CoRh₂Ni (I-4m2, #119), constrained to the CoRh₂Pt lattice / DFT (LDA) / density of states within about 0.2 eV of the Fermi level: 1.981 states/eV per atom / mean Fermi velocity: 2.041 10⁵ m/s / spin polarisation near the Fermi level: -12.72 % / largest spin moment on one atom: 1.745 μB
MgMoSe₄ (P2/c, #13) / vdW-DF2 / density of states within about 0.4 eV of the Fermi level: 0.495 states/eV per atom
Mg₄SeTe₃ (Pm, #6) / DFT (LDA) (remark: doubtful: it includes the strain energy of another functional's geometry) / energy of formation: -0.92 eV per atom
CaY₂GeO₆ (R-3, #148) / DFT-r2SCAN / calculated smallest direct gap: 5.358 eV
TiMoN2 (P312) / r²SCAN-L / density of states within about 0.4 eV of the Fermi level: 0.354 states/eV per atom
IrCu₂Al₃ (Cmmm, #65) / DFT-HSE06 / volume: 13.2 Å³ per atom
MgRh₃B (Pm-3m, #221) / vdW-DF3-opt1 / density of states within about 0.2 eV of the Fermi level: 0.784 states/eV per atom / shear modulus (Hill average): 102.5 GPa / Young's modulus (Hill average): 261.5 GPa / elastic constant C11: 407.9 GPa / elastic constant C12: 87.51 GPa / elastic constant C44: 75.40 GPa
Zn₃Si (Cmmm, #65) / BEEF-vdW / density of states within about 0.2 eV of the Fermi level: 0.288 states/eV per atom / mean Fermi velocity: 12.79 10⁵ m/s / shear modulus (Hill average): 12.61 GPa / Young's modulus (Hill average): 35.60 GPa / Poisson's ratio (Hill average): 0.411 / longitudinal speed of sound in a polycrystal: 3.739 km/s
Ca₄Pt (P2/m, #10) / DFT-PBEsol (remark: without LO-TO splitting) / top optical phonon: 212 cm⁻¹
RbMgCsF₄ (I4mm, #107), constrained to the RbMgTlF₄ lattice / DFT-PBEsol / static permittivity: 6.2
Nb₂SnS₂Se₄ (P3m1, #156) / r²SCAN+D3(BJ) / volume: 22.4 Å³ per atom
scheelite-type YVO₄ / DFT-HSE06 / volume: 11.7 Å³ per atom [experimental value: YVO4 (I41/amd): volume = 13.28 Å³/atom (diffraction)]
Al5AgSe8 (F-43m) / SCAN+rVV10 / volume: 21.6 Å³ per atom
In₆AlP₇ (R3m, #160) / DFT-PBEsol / transverse speed of sound in a polycrystal: 2.738 km/s / elastic Debye temperature: 312.5 K
CsLaTe2 (R3m), -2.4% uniaxial strain along [11-20] / DFT-HSE06 / lattice constant c: 27.20 Å / density: 5.055 g/cm³ / mean distance to the nearest neighbour: 3.385 Å / shortest distance from Cs to its first shell of neighbours: 3.819 Å / longest distance from Cs to its first shell of neighbours: 3.899 Å / mean transverse strain: 0.635 %
LaNbAl₄ (F-43m, #216) / rSCAN / calculated band gap: 0.00 eV
NbMo₇C₄ (P3m1, #156) / r²SCAN+D3(BJ)-ATM / volume: 12.6 Å³ per atom
MgCd₃Se₃S (R3m, #160) / DFT-HSE06 / calculated band gap: 2.09 eV
CdPtNiZn (I-4m2) / HSE12 / density of states within about 0.2 eV of the Fermi level: 0.235 states/eV per atom / mean Fermi velocity: 10.96 10⁵ m/s
Si-III, biaxially strained by +1.5% in the (110) plane / DFT-r2SCAN (remark: metallic, and in good metals electrons carry most of the heat; the lattice part leaves out scattering by electrons, so may be too high) / mean lattice thermal conductivity at 300 K: 36.02 W/(m K) / mean lattice thermal conductivity at 300 K with a single isotope of each element: 37.26 W/(m K) [experimental value: unstrained Si (Ia-3): thermal conductivity = 20 W/(m K) (polycrystal, 300 K, measured total)]
LaV2Si2C (P4/mmm) / DFT-PBEsol / resistivity at 300 K: 32.2 μΩ cm
Rb₂Mg₂AsSb (P4mm, #99) / DD-r²SCANH / calculated band gap: 2.10 eV
Sc₃Ni₂Cd (P4/mmm, #123) / DFT-r2SCAN (remark: without LO-TO splitting) / top optical phonon: 257 cm⁻¹
InGaAlAs₃ (Imm2, #44) / DFT (LDA) / energy of formation: -0.33 eV per atom
Sr3AuN (Pm-3m) / DFT-HSE06 / energy of formation: -0.51 eV per atom
Pd₂AgZn (P4/mmm, #123), constrained to the Au₂AgZn lattice / AM05 / density of states within about 0.2 eV of the Fermi level: 0.263 states/eV per atom
Pb₂Ca₂IBr₇ (Cm, #8) / r²SCAN+D3(BJ) / mean electron mass: 0.66 electron masses
Ruddlesden-Popper Ba2ZrO4 (I4/mmm), -1.5% biaxial strain in the (001) plane / DFT-r2SCAN / static permittivity: 29.3
BaTiPb₂O₆ (P4mm, #99) / PBEsol0 / calculated band gap: 2.23 eV
FeNi3B2 (Fmm2) / DFT-HSE06 (remark: not the ground state) / density of states within about 0.2 eV of the Fermi level: 0.309 states/eV per atom / spin polarisation near the Fermi level: -40.49 % / largest spin moment on one atom: 3.111 μB
NiCu₂ (I4/mmm, #139), -2.4% [110] uniaxial strain / vdW-DF-C09 / density of states within about 0.2 eV of the Fermi level: 0.660 states/eV per atom / mean Fermi velocity: 4.533 10⁵ m/s / energy relative to the unstrained cell: 1.759 meV/atom / uniaxial stress, positive in tension: -1.857 GPa
Pd3Cu2Ge (Cmmm) / PET-MAD-S 1.6 (machine-learned potential) (remark: without LO-TO splitting) / top optical phonon: 211 cm⁻¹